First-principles data

CoRuAcO₆ (space group P312), -3% equibiaxial strain in (101̄0) / PET-OMat-S (machine-learned potential) / volume per atom: 13.0 Å^3/atom
Cs₂SiS₃ (space group C2/m) / HSE06 hybrid DFT / volume per atom: 34.4 Å^3/atom
Na₂H₁₆SO₁₂ (space group P1̄) / rVV10 / volume per atom: 8.6 Å^3/atom [measured: volume = 8.45 Å³/atom (293 K, diffraction)]
CoTaSc₂ (space group Imm2) / HSEsol / volume per atom: 17.6 Å^3/atom
SnInCu (space group R3̄m) / GGA-PBEsol / volume per atom: 21.0 Å^3/atom
Sr2CdO2I2 (space group C2/m) / r2SCAN meta-GGA / volume per atom: 26.2 Å^3/atom
Li₄HF₃ (space group Pm3̄m), +0.75% uniaxial deformation along [111] / PET-MAD-S 1.6+D3(BJ) (machine-learned potential) / volume per atom: 7.8 Å^3/atom
Ni5CuGa4 (space group P4/mmm) / PET-OMAD-S (machine-learned potential) / volume per atom: 11.7 Å^3/atom
Sr2Ti2Bi2OF2 (space group I4/mmm) / GGA-PBEsol / volume per atom: 19.8 Å^3/atom
VCu8 (space group I4/mmm) / r2SCAN meta-GGA (remark: not the ground state) / volume per atom: 11.9 Å^3/atom
CaCuZnGe2 (space group I-4m2) / GGA-PBEsol / volume per atom: 17.6 Å^3/atom
TiPd (space group Pm3̄m), under 16 GPa / HSE06 hybrid DFT / volume per atom: 14.5 Å^3/atom [measured: TiPd (Pm-3m) at ambient pressure: volume = 16.08 Å³/atom (diffraction)]